First-principles data

InRuO4 (space group P2_1/c) by r2SCAN → volume 12 A^3/atom
Ag2HgSiSeS3 (space group P1), spin-unpolarized by r2SCAN → volume 23 A^3/atom
Rb2CrF6 (space group I4/mmm) by r2SCAN → volume 17 A^3/atom [expt.: Rb2CrF6 (Fm-3m): volume 17.20 Å³/atom (diffraction)]
Ti6MnRu5 (space group Immm) by r2SCAN → volume 14 A^3/atom
YRh4Ge6 (space group I-42m) by r2SCAN → volume 17 A^3/atom
VMnP (space group Pnma) by r2SCAN → volume 12 A^3/atom
Na3Cu2FeO6 (space group C2/m) by r2SCAN+U → volume 10 A^3/atom
AgCd2AlS4 (space group Pmn2_1) by r2SCAN+rVV10 → volume 23 A^3/atom
HfMn (space group Fd-3m) by r2SCAN → volume 18 A^3/atom
Pt3Pb2Se2 (space group Cmcm) by r2SCAN+rVV10 → volume 23 A^3/atom
MnCu8 (space group I4/mmm) by r2SCAN → volume 12 A^3/atom
Cu2CdSiSeS3 (space group Cm) by r2SCAN → volume 20 A^3/atom